Calculations on AlBNSb (P3m1) with r2SCAN yield a length of lattice vector a of 3.412 Å and a lattice parameter c of 5.764 Å. Calculations on Hf2O2STe (P21, monoclinic) with PBE (remark: doubtful: it includes the strain energy of another functional's geometry) yield an enthalpy of formation of -2.2 eV atom⁻¹. Calculations on CsAgF3(100) surface (I4/mcm, tetragonal) (film thickness 6.3 Å) with WC yield a vacuum work function of 6.3 eV. As measured, GaSe (R3m) has a band gap of 2.3 eV (film, doped, 3 layers, 77 K, Scanning tunnelling spectroscopy). Calculations on a freestanding sheet of gamma-GaSe (R3m, rhombohedral) (2-layer stack) with HSE06@PBE yield a calculated minimum direct band gap of 2.378 eV. Calculations on Cd_Se (q = 0) in Cd3SeTe2 (P3m1, trigonal) (vs. pure elements, 24 atoms/cell) with PBE+D3 (remark: doubtful: it includes the strain energy of another functional's geometry) yield a ΔEf of 3.3 eV. With PBE, we obtain for N_O (site 2 of 3) in Nb2O5 (Pbam, orthorhombic) (1 out of 20) a length of lattice vector a of 5.904 Å, a unit-cell edge length b of 12.18 Å, a lattice parameter c of 3.645 Å, an avg. dopant–NN distance of 1.883 Å and a relative variation of the volume per atom of 4.846 %. With HSE06@PBE, we obtain for CsAsF6 (R-3, rhombohedral) a calculated band gap of 8.2 eV. With MACE-MPA-0 (machine-learned potential), we obtain for ordered InP0.5As0.5 (I-42d, tetragonal) an enthalpy of formation of -0.2 eV atom⁻¹. Calculations on Li_C (site 1 of 2) in graphite (C) (P63/mmc, hexagonal) (dopant: Li, 3.57%) with r2SCAN (remark: doubtful: the cell's symmetry or starting geometry may have kept it from a lower structure) yield a total spin magnetic moment of the cell of 3 μ_B and a largest local magnetic moment (spin contribution) of 0.308 μ_B. Calculations on a freestanding sheet of GeSe with HSEsol yield a calculated band gap of 1.3 eV. As measured, Ga0.6Al0.4As (alloy, F-43m) has a band gap of 1.92 eV (film, 296 K, band-edge photoluminescence peak energy, composition by AES). With HSE06@PBE, we obtain for ordered Ga0.6Al0.4As(010) surface (Cm, monoclinic) (film thickness 8.1 Å) a calculated band gap of 1.7 eV. Calculations on Bi substituting for Ti in a sheet of ZrTiP2Cl2 (1 in 6) with r2SCAN (remark: doubtful) yield an electron affinity of 5.6 eV. With PBE, we obtain for S substituting for Br in RbSn2AsBr2 (P-6m2) (1 in 8) (remark: doubtful) a total spin magnetic moment of the cell of 0.332 μ_B and a largest local magnetic moment (spin contribution) of 0.021 μ_B. With PBE+D3(BJ), we obtain for ordered Sn0.5Si0.5O2(010) surface (Cmmm, orthorhombic) (film thickness 12.9 Å) an ionization potential (IP) of 7.2 eV. Calculations on ordered Sn0.5Ge0.5(100) surface (Pmma, orthorhombic) (4.3 Å film with H-terminated surfaces) with PBEsol yield an electron affinity of 3.4 eV. With PBEsol, we obtain for the (0001) surface of W4Mo (R-3m) (9.1 Å film) a vacuum work function of 4.3 eV. With LDA (VWN), we obtain for a (111)-oriented film of NiAg3 (~9 Å thick, outermost Ag replaced by Cu) (remark: doubtful) a D(E) averaged from about 0.2 eV below to about 0.2 eV above EF of 0.575 states/eV per atom. Experiment gives InSe (layered, R3m) an electron affinity of 4.45 eV (few layers). With LDA, we obtain for a freestanding sheet of InSe (R3m, rhombohedral) (1 monolayer) an electron affinity of 4.5 eV. Experiment gives Cu (Fm-3m) a mean surface energy of 1.67 J/m² (solid-vapour, used for boundary data at 1065 C). With SevenNet-l3i5 (machine-learned potential), we obtain for face-centered cubic Cu(110) surface (film thickness 7.5 Å) a surface energy γ of 1.6 J/m^2. Calculations on CsCl-type CoAl(110) surface (film thickness 12.0 Å) with r2SCAN (remark: doubtful: it includes the strain energy of another functional's geometry) yield a surface energy γ of 2.4 J/m^2. Calculations on the (11-20) surface of NaLaOSe (R3m) (8.0 Å film) with PBE+D3 yield an electron affinity of 1.8 eV. Calculations on the (100) surface of MgZn5O6 (C2) (14.5 Å film) with PBE+D3(BJ) (remark: doubtful: it includes the strain energy of another functional's geometry) yield a surface energy γ of 1.3 J/m^2. With PBEsol, we obtain for LaAu(110) surface (Pm-3m, cubic) (film thickness 5.3 Å) a D(E) averaged from about 0.2 eV below to about 0.2 eV above EF of 1.161 states/eV per atom. With PBEsol, we obtain for NiCu5(010) surface (C2/m, monoclinic) (film thickness 3.8 Å) a vacuum work function of 4.7 eV.